We ran hybrid DFT (HSE06) on EuH2F4 [Fddd] and found that its theoretical band gap is 3.17 eV.
We ran hybrid DFT (HSE06) on C15H11NO2S [P-1] and found that its theoretical band gap is 3.38 eV.
When Pu2NaK3O9 [P-3m1] is calculated with hybrid DFT (HSE06), the theoretical band gap is 2.84 eV.
We ran hybrid DFT (HSE06) on Hg3SiO2F6 [P-3m1] and found that its theoretical band gap is 3.80 eV.
We ran hybrid DFT (HSE06) on α-AlNa3H6 and found that its theoretical band gap is 4.00 eV.
We ran hybrid DFT (HSE06) on ReDy2O5 [I4/m] (remark: 4f levels left out) and found that its theoretical band gap is 1.99 eV.
We ran hybrid DFT (HSE06) on RbSb2F7 [P21/c] and found that its theoretical band gap is 5.67 eV.
We ran hybrid DFT (HSE06) on PdTe [Fm-3m] and found that its theoretical band gap is 0.00 eV. In the lab, PdTe (NiAs type, P63/mmc) shows a band gap of 0 eV (a metal, no gap).
We ran hybrid DFT (HSE06) on Cs3Cd2Cl7 [I4/mmm] and found that its theoretical band gap is 3.86 eV. In the lab, Cs3Cd2Cl7 (Ruddlesden-Popper n=2, I4/mmm) shows an optical gap of 4.7 eV (nanostructure, diffuse reflectance UV-vis).
When PuNiBiO6 [P-31c] is calculated with hybrid DFT (HSE06), the theoretical band gap is 1.93 eV.
When Hf4CTe5 [C2/m] is calculated with hybrid DFT (HSE06), the theoretical band gap is 0.00 eV.
When K2ZrN6H12 [R-3c] is calculated with DFT (r2SCAN), the theoretical band gap is 3.75 eV.
When AgCo(SeO4)2 [C2/m] is calculated with hybrid DFT (HSE06), the theoretical band gap is 1.01 eV.
When Ni6Sr3Si2P4 [Immm] is calculated with DFT (r2SCAN), the theoretical band gap is 0.00 eV.
We ran hybrid DFT (HSE06) on LaPb2NaCl8 [P2/m] and found that its theoretical band gap is 4.57 eV.
When C9H5N3S [P-1] is calculated with r2SCAN+rVV10, the theoretical band gap is 2.49 eV.